First-principles data

compound  symmetry  case  method  result  measured
tetragonal Al₂GaBN₄  #121  -0.8% biaxial strain in the (100) plane  DFT (LDA)  effective mass of electrons 0.38 m₀  -
NbIr  P4/mmm  -  DFT (LDA)  C13 228.8 GPa; C33 479.2 GPa; C44 155.1 GPa; Poisson's ratio (Hill) 0.321; aggregate compressional wave velocity VP 5.401 km s⁻¹; transverse sound velocity vt of the polycrystalline aggregate 2.772 km s⁻¹  -
trigonal Mg₂CaSb₂  #164  +0.5% biaxial strain in the (0001) plane  DFT-PBEsol  strain energy 0.398 meV/atom; average of the two in-plane principal stresses (tension taken as positive) 0.475 GPa  -
fcc platinum  -  +2.4% biaxial strain in the (001) plane, other dimensions held  DFT-PBEsol  phonon-limited basal-plane resistivity at room temperature 11.01 micro-ohm cm; phonon-limited electrical resistivity ρc at room temperature 11.24 micro-ohm cm; electron-phonon mass enhancement parameter λ 0.674; electron mean free path at room temperature 4.565 nm  unstrained Pt (Fm-3m): electron–phonon coupling constant 0.6 (empirical, from tunnelling, Tc and specific heat); unstrained Pt (fcc, Fm-3m): resistivity 9.8 μΩ cm (273 K), resistivity 11 μΩ cm (293 K)
rock-salt BaO  Fm-3m  -  DFT-PBEsol  a-axis length 5.489 angstrom; mass per unit volume 6.158 g/cm3; nearest-neighbor distance averaged over all atoms 2.745 angstrom; average bond length from Ba to its 6 closest atoms 2.745 angstrom  a = 5.52 Å, density 5.992 g/cm³
β-caesium chloride  -  -  DFT-r2SCAN  computed Eg^dir 5.497 eV  CsCl (Pm-3m): band gap 8.3 eV
wurtzite Si₀.₅Ge₀.₅  #186  -0.8% biaxial strain in the (0001) plane  DFT-r2SCAN  cell volume per atom 21.0 A^3/atom  -
rhombohedral ordered Mg₀.₅Zn₀.₅O  #166  -0.8% uniaxial strain along [1-100]  PET-OMAD-S (machine-learned potential)  lowest optical-branch frequency at the BZ center (negative for an imaginary mode) 169.4 cm⁻¹  -
tetragonal NiPdSi₄  #123  -  DFT-PBEsol  mass per unit volume 5.325 g/cm3; nearest-neighbor distance averaged over all atoms 2.375 angstrom; a-axis length 3.846 angstrom; length of lattice vector c 5.849 angstrom; mean Pd-site bond distance (CN = 8) 2.480 angstrom  -
tetragonal TaTiGe₂  #99  -  DFT-PBEsol  cell volume per atom 16.2 A^3/atom  -
tetragonal BAlN₂  #115  -  HSE06@PBE  computed Eg^dir 4.444 eV  -
BePbSnSe3  P3m1  -  PET-OMAD-S (machine-learned potential)  ΔEf -0.37 eV/atom  -
fcc metallic silver  -  -  WC  ⟨vF⟩ 14.43 10⁵ m/s; Drude plasma energy ħω_p averaged over directions 9.304 eV; orientation-averaged ρλ product 8.381 10⁻¹⁶ Ω m²  plasma energy 8.81 eV
alpha-ZrSi  Pnma  -  DFT-PBEsol  cell volume per atom 17.3 A^3/atom  volume 17.41 Å³/atom (diffraction)
rhombohedral ordered Mg₀.₅Zn₀.₅Se  #166  -  MACE-MPA-0 (machine-learned potential)  shear modulus (VRH average) 31.27 GPa; VRH-averaged elastic modulus E 81.19 GPa; C11 113.2 GPa; C12 48.12 GPa; C13 40.31 GPa; C33 119.3 GPa  -
TiNi2Sn  Fm-3m  at 2 GPa  DFT-PBEsol  density of states within about 0.2 eV of the Fermi energy 0.642 states/eV per atom; ⟨vF⟩ 3.137 10⁵ m/s; shear modulus (VRH average) 44.58 GPa; VRH-averaged elastic modulus E 123.7 GPa; C11 205.7 GPa; C12 172.3 GPa  -